Simulation summary

## FeIr₃ (Pm3̄m, #221)
r2SCAN+rVV10 results
remark: not the ground state; doubtful
mean Fermi velocity ⟨vF⟩: 4.003 10⁵ m/s

## SnSb₂Te₄, isolated sheet
DFT-LDA results
ionization potential (IP): 4.98 eV

## lutetium tantalate (Pmn2₁, #31), in the ScTaO₄ lattice
DFT (PBE) results
remark: doubtful
hole effective mass (harmonic mean over directions): 4.750 m_0

## LiCuIn2Se4 (I-4), -3.6% biaxial strain in the (001) plane, other dimensions held
DFT (PBE) results
remark: without LO-TO splitting
highest-frequency Γ mode without LO–TO splitting: 411 cm⁻¹

## Al₂S₂Te (I4₁md, #109), in the Ga₂S₂Te lattice
TPSS results
calculated electronic band gap: 2.86 eV

## CuAu-type InGaAs₂
LDA (VWN) results
remark: doubtful: it includes the strain energy of another functional's geometry
relative energy vs. the P3m1 polymorph: -20.70 meV/atom

## zinc-blende CdTe (F-43m)
HSE06@PBE results
calculated electronic band gap: 1.42 eV
experimental value: band gap = 1.44 eV (298 K)

## LiLaVAs₂ (Pmmm, #47), +3.6% biaxial (100) strain at constant perpendicular cell length
DFT-LDA results
magnetization M: 0.39 μ_B/atom

## Ba₂ZrTiO₆ (P4mm, #99), initial space group Cm
DFT (PBE) results
cell volume per atom: 14.2 Å^3/atom

## Sc₃CoBC₃ (Cm, #8)
DFT (PBE) results
E_form: -0.48 eV atom⁻¹

## HgMgSe2 (P63mc)
PET-OMat-S (machine-learned potential) results
cell volume per atom: 28.8 Å^3/atom

## silver indium telluride (P4̄m2, #115), at p = 1 GPa
PET-MAD-S 1.6 (machine-learned potential) results
cell volume per atom: 33.2 Å^3/atom
experimental value: AgInTe2 (I-42d) at ambient pressure: volume = 33.02 Å³/atom (diffraction)

## Al₂B₃N₄Sb (Cm, #8), in the Al₂B₃N₄As lattice
DFT-LDA results
remark: doubtful
DOS near EF (about ±0.2 eV): 0.085 states/eV per atom

## layered LiCoO2 (R-3m), +4.5% uniaxial strain along [0001], other dimensions held
GW (G₀W₀@PBEsol) results
calculated lowest direct bandgap: 1.842 eV

## MgZnO₂ (P3m1, #156), -2.25% biaxial (0001) strain at constant perpendicular cell length
DFT (PBEsol) results
remark: without LO-TO splitting
highest-frequency Γ mode without LO–TO splitting: 580 cm⁻¹

## Eu₃FeO (Pm3̄m, #221), (110)-plane biaxial strain: -2%
DFT (PBEsol) results
remark: doubtful
DOS near EF (about ±0.2 eV): 2.522 states/eV per atom
spin polarization ratio near the Fermi energy: 14.64 %